Computed values

According to HISS, C6H8N10O10 [P-1] (at 3 GPa) has a calculated smallest direct gap of 3.736 eV.

According to PBEsol+D3(BJ), Ag₂CdSiS₂Se₂ [C2, no. 5] has a calculated smallest direct gap of 0.875 eV.

According to DD-r²SCANH, Si₄H₈N₂S₂ [C2/c, no. 15] has a calculated smallest direct gap of 6.272 eV.

At the DSH level, Rb2GeClBr5 [I4mm] (+0.8% biaxial strain in the (001) plane) shows a calculated smallest direct gap of 3.628 eV.

According to DD-RSH-CAM, C₈O₄S₂ [Pnnm, no. 58] has a calculated smallest direct gap of 3.556 eV.

According to SOGGA11, HfTeHI [R3m, no. 160] (under +4.5% shear between [1-100] and [0001]) has a calculated smallest direct gap of 2.186 eV.

According to PBEsol, RaAgSF [P4/nmm] (+3% uniaxial strain along [001], other dimensions held) has a calculated smallest direct gap of 1.120 eV.

At the B1WC level, Rb2KAu3Sb2 [R-3m] shows a calculated smallest direct gap of 1.907 eV.

At the GW (G0W0@r²SCAN) level, Ca3Y2MoO9 [P-3m1] shows a calculated smallest direct gap of 3.908 eV.

At the RS-DDH level, Rb₂LaBiTe₄ [P2/m, no. 10] (pressure: 1 GPa) shows a calculated smallest direct gap of 2.294 eV.

According to DD-r²SCANH, KSbBr₄ [C2/m, no. 12] has a calculated smallest direct gap of 3.232 eV.

As measured, CsI3 (Pnma) has a band gap of 1.79 eV (single crystal). At the HLE17 level, CsI3 [R-3m] shows a calculated smallest direct gap of 2.358 eV.

According to HSE06, Cs₂InH₅ [P4/mmm, no. 123] (+2% strain along the [110] axis, no transverse cell relaxation) has a calculated smallest direct gap of 2.906 eV, a directionally averaged hole effective mass (harmonic mean) of 0.815 m₀, a strain energy per atom of 0.408 meV per atom and a stress along the uniaxial loading direction (positive for tension) of 0.411 GPa.

According to HSEsol+SOC, CaTiPb₂O₆ [F-43m, no. 216] has a calculated smallest direct gap of 3.525 eV and a median energy of optical excitations of 7.348 eV.

According to RS-DDH, GeAt2 [P63mc] (on the lattice of SnAt2) has a calculated smallest direct gap of 2.113 eV.

At the DD-RSH-CAM level, potassium hexabromotellurate (K₂TeBr₆) [I4/m, no. 87] shows a calculated smallest direct gap of 4.061 eV.